DFT results

crystal & symmetry & case & measured & method & remark & result \\
\hline
selenium & P3$_{1}$21 & - & C13 = 26.2 GPa (hexagonal, single crystal, 300 K), C33 = 83.6 GPa (single crystal), C44 = 14.8 GPa (trigonal, single crystal, 298 K), Poisson's ratio = 0.27 (from measured elastic constants, ultrasonic) & PBE+D3(BJ) & - & elastic constant C13 27.01 GPa; elastic constant C33 99.05 GPa; elastic constant C44 37.34 GPa; Poisson's ratio (Hill average) 0.222 \\
CdCl$_{6}$Cs$_{2}$Sn & P4/mmm & lattice parameters set to Cs$_{2}$PbSnCl$_{6}$ values & - & GGA-PBE & - & calculated smallest direct gap 1.975 eV \\
O$_{5}$SiW & I4mm & - & - & GGA-PBE & - & lowest optical phonon at the zone centre (negative if imaginary) -196.3 cm⁻¹ \\
bismuth sodium titanate & P4mm & - & - & LDA & doubtful: it includes the strain energy of another functional's geometry & formation energy -2.7 eV per atom \\